CoNi3GeSi3 (Pm, no. 6)
functional: MACE-MPA-0 (machine-learned potential)
remark: without LO-TO splitting
top optical phonon: 363 cm⁻¹

wurtzite ZnO (P63mc, no. 186), +1.5% equibiaxial strain in (0001)
functional: WC
remark: without LO-TO splitting
top optical phonon: 534 cm⁻¹
experiment: ZnO (P63mc): highest zone-centre phonon 552 cm⁻¹ (the silent B1 mode, at 10 K, by inelastic neutron scattering, on a single crystal)

Al4PAs2Sb (Pmm2, no. 25), under uniaxial strain of +2.4% in the [100] direction
functional: DFT (PBEsol)
remark: without LO-TO splitting
top optical phonon: 411 cm⁻¹

Zn3InAlO6 (R3m, no. 160)
functional: PET-MAD-S 1.6 (machine-learned potential)
remark: without LO-TO splitting
top optical phonon: 716 cm⁻¹

K3SbTe4 (I-43m)
functional: PBE+D4
remark: without LO-TO splitting
top optical phonon: 177 cm⁻¹

GeSe2, nanosheet, +3.2% in-plane biaxial strain
functional: DFT (PBEsol)
remark: without LO-TO splitting
top optical phonon: 279 cm⁻¹

anatase-type ZrO2 (I41/amd, no. 141)
functional: DFT (PBE)
remark: doubtful; without LO-TO splitting
top optical phonon: 596 cm⁻¹
experiment: ZrO2 (monoclinic, P21/c): highest zone-centre phonon 757 cm⁻¹ (highest Raman-active mode, Raman spectroscopy)

Cd2SnS2Se (P3m1)
functional: PET-OMAD-S (machine-learned potential)
remark: without LO-TO splitting
top optical phonon: 255 cm⁻¹

gamma-AgI, (001)-plane biaxial strain: +3%, cell clamped out of plane
functional: DFT (PBE)
remark: without LO-TO splitting
top optical phonon: 75 cm⁻¹
experiment: AgI (P63mc): highest zone-centre phonon 112 cm⁻¹ (nanostructure, Raman scattering)

Ba2CoMoO6 (Fm-3m)
functional: SevenNet-0 (machine-learned potential)
remark: not the ground state; without LO-TO splitting
top optical phonon: 734 cm⁻¹

Ge7C (Cm, no. 8)
functional: MACE-MPA-0 (machine-learned potential)
remark: without LO-TO splitting
top optical phonon: 459 cm⁻¹

SmO (Fm-3m), at 6 GPa
functional: SevenNet-l3i5 (machine-learned potential)
remark: without LO-TO splitting
top optical phonon: 301 cm⁻¹

LiScS2 (R-3m, no. 166), -3% equibiaxial strain in (0001)
functional: DFT (r2SCAN)
remark: without LO-TO splitting
top optical phonon: 393 cm⁻¹

TlInS2-II, applied [0001]–[11-20] shear of +4.5%
functional: DFT (PBEsol)
remark: without LO-TO splitting
top optical phonon: 271 cm⁻¹

CSiO4 (P21, no. 4)
functional: MACE-MPA-0 (machine-learned potential)
remark: without LO-TO splitting
top optical phonon: 1208 cm⁻¹

CsCl-type MnHg (Pm-3m, no. 221)
functional: DFT (PBE)
remark: not the ground state; without LO-TO splitting
top optical phonon: 141 cm⁻¹

ZrNb2TaN4 (Cm)
functional: MACE-MPA-0 (machine-learned potential)
remark: without LO-TO splitting
top optical phonon: 497 cm⁻¹

orthorhombic LaScO3
functional: MACE-MPA-0 (machine-learned potential)
remark: without LO-TO splitting
top optical phonon: 623 cm⁻¹

Hg2SSe (P3m1, no. 156), (0001)-plane biaxial strain: +2.4%, cell clamped out of plane
functional: Stillinger-Weber (force field)
remark: without LO-TO splitting
top optical phonon: 323 cm⁻¹

MoSn2 (P6222, no. 180), +1.6% equibiaxial strain in (0001)
functional: DFT (PBEsol)
remark: without LO-TO splitting
top optical phonon: 209 cm⁻¹

WSeTe (P63mc, no. 186), +0.75% equibiaxial strain in (0001)
functional: PBE+D3(BJ)
remark: without LO-TO splitting
top optical phonon: 278 cm⁻¹

Y2Re2AlSb (Amm2, no. 38)
functional: SevenNet-l3i5 (machine-learned potential)
remark: without LO-TO splitting
top optical phonon: 364 cm⁻¹

TiVO4 (Pnc2, no. 30)
functional: PET-OMat-S (machine-learned potential)
remark: without LO-TO splitting
top optical phonon: 750 cm⁻¹

NbCo (Pm-3m, no. 221)
functional: MACE-MPA-0 (machine-learned potential)
remark: without LO-TO splitting
top optical phonon: 128 cm⁻¹